First-principles data

At the DFT (LDA) level, TiPdNiGa in F-43m shows a formation energy of -0.61 eV per atom.
According to DFT-r2SCAN, ordered YHf$_{1.5}$Zr$_{0.5}$Rh$_{3}$ in No. 107 has a volume of 18.3 Å³ per atom.
According to PET-OMAD-S (machine-learned potential), B11 TiAu in No. 129 (+3% equibiaxial strain in (110)) has a volume of 17.1 Å³ per atom. When unstrained TiAu (Pm-3m) is measured, the volume is 17.23 Å³/atom (diffraction).
According to HSEsol, CAl$_{4}$Br$_{6}$O in No. 160 (at the lattice parameters of CAl$_{4}$Cl$_{6}$O) has a computed band gap of 2.80 eV.
At the DFT-r2SCAN level, TaCu in No. 221 shows a density of 13.64 g/cm³, a mean distance to the nearest neighbour of 2.684 Å, a lattice constant a of 3.099 Å and a mean distance from the Cu site to its 8 nearest neighbours of 2.684 Å.
According to DFT-PBEsol, Rh$_{2}$Co$_{8}$Ni in No. 12 has a density of states within about 0.4 eV of the Fermi level of 1.254 states/eV per atom, a spin polarisation near the Fermi level of -41.16 % and a largest spin moment on one atom of 1.759 μB.
At the HLE17 level, Mn2RuInN in P4/mmm shows a density of states within about 0.2 eV of the Fermi level of 0.757 states/eV per atom, a spin polarisation near the Fermi level of -16.43 % and a largest spin moment on one atom of 3.517 μB.
At the MACE-MPA-0 (machine-learned potential) level, ThCuPO in No. 129 (+2% equibiaxial strain in (110)) shows an energy relative to the unstrained cell of 7.709 meV/atom and a mean in-plane stress, positive in tension of 3.925 GPa.
At the DFT-r2SCAN level, Co$_{5}$PdNi$_{2}$ in No. 160 (at 10 GPa) shows a density of states within about 0.2 eV of the Fermi level of 0.876 states/eV per atom, a spin polarisation near the Fermi level of -68.78 % and a largest spin moment on one atom of 1.963 μB.
According to DFT-r2SCAN, W$_{2}$Ag in No. 69 has a formation energy of 0.47 eV per atom.
According to DFT-r2SCAN, Y$_{6}$AsP$_{4}$Bi in No. 12 (-0.8% [001] uniaxial strain) has a volume of 24.5 Å³ per atom.
At the DFT-r2SCAN level, Nb$_{3}$Ru$_{4}$Ti in No. 139 (remark: doubtful: it includes the strain energy of another functional's geometry) shows a formation energy of -0.39 eV per atom.